| Formula | Symmetry | Case | Theory | Remark | Result | observed |
|---|---|---|---|---|---|---|
| wurtzite BP | P63mc | - | PET-MAD-S 1.6 (machine-learned potential) | - | bulk modulus 168 GPa | BP (F-43m): bulk modulus = 173 GPa |
| B2 W₀.₅Mo₀.₅ | - | - | PBE | - | D(E) averaged from about 0.2 eV below to about 0.2 eV above EF 0.548 states/eV per atom; average vF 6.086 10⁵ m/s | - |
| intermetallic IrPd₂Au₃ | C2/m | -1.6% biaxial strain in the (100) plane | PET-OMAD-S (machine-learned potential) | - | total energy per atom referenced to zero strain 6.152 meV/atom; direction-averaged in-plane stress σip (positive for tension) -3.864 GPa | - |
| Al4P3As | Cm | - | PET-OMat-S (machine-learned potential) | without LO-TO splitting | maximum zone-center phonon frequency (no LO-TO splitting) 423 1/cm | - |
| tausonite (SrTiO₃) | - | - | PBEsol | - | Poisson's ratio from the Hill-averaged bulk and shear moduli 0.235; speed of sound (longitudinal, polycrystalline) 8.325 km/s; aggregate shear-wave velocity VS 4.898 km/s; elastic Debye temperature θD 709.0 K | Poisson's ratio = 0.24, longitudinal speed of sound = 8.03 km/s (perovskite, isotropic aggregate), transverse speed of sound = 4.77 km/s (perovskite, isotropic aggregate), Debye temperature = 490 K |
| Si₃CGe₂ | Cm | - | PBEsol | - | D(E) averaged from about 0.4 eV below to about 0.4 eV above EF 0.152 states/eV per atom | - |
| ordered InSe₀.₇₅S₀.₂₅ | P3m1 | P3m1 order with 0% unlike pairs | PBE+D3 | doubtful: it includes the strain energy of another functional's geometry | configurational energy relative to the ordered P3m1 structure containing 17% unlike pairs -0.087 meV/atom | - |
| AgTaO₃ (silver tantalum oxide) | Cmcm | - | PBEsol | - | ρ 6.624 g/cc; mean NN distance 1.957 Å; a 7.283 Å; b 8.283 Å; cell parameter along the c axis 5.599 Å; average of the 4 shortest interatomic distances from the Ag site 2.306 Å | AgTaO3 (perovskite type): density = 9.244 g/cm³ (X-ray cell volume) |
| γ-InSe | R3m | -0.8% uniaxial strain along [11-20] | PBE+D3(BJ) | - | effective mass of electrons 0.07 m_0 | unstrained InSe (layered, R3m): electron mass = 0.081 m_e (along c, cyclotron resonance) |
| Sr₂HfTaO₆ (strontium hafnium tantalum oxide) | I4/m | - | PBEsol | - | D(E) averaged from about 0.2 eV below to about 0.2 eV above EF 0.213 states/eV per atom | - |
| ordered Ga₀.₈Al₀.₂P₀.₄As₀.₆ | R3m | -0.75% biaxial strain in the (0001) plane | PBEsol | - | total energy per atom referenced to zero strain 1.487 meV/atom; direction-averaged in-plane stress σip (positive for tension) -1.334 GPa | - |
| W₂MoSi₆ (tungsten molybdenum silicide) | C2/m | - | rev-vdW-DF2 | doubtful: it includes the strain energy of another functional's geometry | formation energy -0.31 eV per atom | - |
| hexagonal graphite (C) | - | - | optB88-vdW | - | G_VRH 119.0 GPa; VRH Young's modulus 288.2 GPa; stiffness matrix element C11 1033 GPa; stiffness matrix element C12 186.3 GPa; stiffness matrix element C13 -13.05 GPa; stiffness matrix element C33 68.57 GPa | shear modulus = 9.7 GPa (graphite, polycrystal, 298 K, isotropic graphite, extrapolated to zero porosity), Young's modulus = 1000 GPa (graphite, single crystal, whisker, tensile along whisker axis), C11 = 1060 GPa (graphite, velocity of sound), C12 = 180 GPa (graphite (hexagonal), single crystal), C13 = 15 GPa (graphite, 298 K, highly ordered pyrolytic graphite, in air), C33 = 36.5 GPa (graphite, single crystal, 293 K) |
| NbW₃S₇Se | P3m1 | - | rev-vdW-DF2 | - | average volume per atom 18.6 Å³ per atom | - |
| wurtzite AlAs | - | - | PBEsol | - | stiffness matrix element C33 146.6 GPa; stiffness matrix element C44 30.85 GPa; Poisson's ratio from the Hill-averaged bulk and shear moduli 0.277; empirical Vickers hardness estimate 5.717 GPa; speed of sound (longitudinal, polycrystalline) 5.772 km/s; aggregate shear-wave velocity VS 3.205 km/s | AlAs (F-43m): Poisson's ratio = 0.27, longitudinal speed of sound = 5.7 km/s (approximate, derived from GaAs/AlAs superlattice line frequencies with elastic model, along growth axis, Raman folded acoustic phonons); AlAs (zincblende, F-43m): Vickers hardness = 5 GPa |
| ordered Ge₀.₉Si₀.₁ | R3m | - | PBEsol | - | a 3.992 Å; cell parameter along the c axis 48.83 Å; ρ 5.040 g/cc; mean NN distance 2.436 Å; smallest first-neighbour distance of germanium 2.399 Å; maximum first-shell bond length around germanium 2.460 Å | - |